* GaSe2 (Fdd2): r2SCAN density 5.06 g/cm³, energy above competing phases 171 meV/atom, cohesive energy 3.05 eV/atom, states at Fermi level 0.17 per eV per atom
* Ga4ThDy2(001) surface (No. 71): r2SCAN (remark: on (001), with the saddle 0.55 eV below the gas) barrier to splitting gaseous H2O in r2SCAN 0.00 eV
* Bi5Ga2O12 (C2/m): r2SCAN+rVV10 formation energy -1.43 eV per atom
* rocksalt HfN (No. 225): LDA formation energy -2.11 eV per atom [experiment: formation enthalpy = -88.2 kcal/mol (B1, 298 K)]
* MoV2Ti (No. 71): r2SCAN volume 14.8 Å³ per atom
* Zr8AlGe7O32 (No. 82): HSE06 formation energy -2.67 eV per atom
* AlMo2C MAX phase(10-10) surface: RPBE adsorption energy of O by RPBE -1.18 eV, adsorption energy of C by RPBE 1.57 eV, adsorption energy of C less that of O by RPBE 2.74 eV
* perovskite MnNdO3(121) surface, on: anion: r2SCAN+U adsorption energy of H on an anion -1.39 eV
* RbScHBP2O9 (P-1): DD-RSH-CAM with spin-orbit coupling calculated excess of the least direct gap over the band gap by DD-RSH-CAM 0.04 eV
* NiSi (No. 59): r2SCAN elongation of the equilibrium shape 1.63, flatness of the equilibrium shape 1.102, share of the equilibrium shape on its main form of face 75 %, mean surface energy of the equilibrium shape 1.16 J/m², formation energy of a 5 nm particle -0.293 eV per atom, sphericity of the equilibrium shape 0.81
* α-AlLiO2(10-14) surface (No. 166): HSE06, as a correction to r2SCAN+rVV10 ionisation energy by HSE06 7.02 eV, electron affinity by HSE06 at the most stable face -1.89 eV
* rocksalt ScH: r2SCAN net magnetic moment 0.12 μB per atom
* InP3 (No. 166): r2SCAN volume 20.4 Å³ per atom [experiment: volume = 19.79 Å³/atom (diffraction)]
* CuLa3Si2 (No. 62): r2SCAN+rVV10 bulk modulus 56 GPa
* CdMgLi2P2 (No. 115): HSE06+D3 volume 17.2 Å³ per atom
* GeSe3 (No. 11): r2SCAN+rVV10 formation energy -0.05 eV per atom
* orthorhombic V2Co3O8: r2SCAN volume 10.8 Å³ per atom [experiment: volume = 11.07 Å³/atom (diffraction)]
* BaCuScTe3 (Cmcm): r2SCAN volume 29.6 Å³ per atom
* Co4Fe3Ge2 (No. 164), dilute-limit As incorporation: r2SCAN heat of solution of As 0.41 eV, heat of solution of As at saturation 0.67 eV, change of volume by one atom of As 0.7 Å³
* Zr2Fe2Ca3SiO12 (No. 142): r2SCAN+U shear modulus 65 GPa, Young's modulus 166 GPa
* AlHf4N2 (No. 63): r2SCAN shear modulus 105 GPa, Young's modulus 265 GPa
* Li2BaTe2 (Pnma): r2SCAN volume 29.4 Å³ per atom
* Ga3AlO6 (P-1), interstitial Cu: r2SCAN, against HSE06's band edges defect's deepest level, from the nearer band edge 1.33 eV
* Mn3NiLi3O8 (No. 2): r2SCAN+U density 4.40 g/cm³, energy above competing phases 41 meV/atom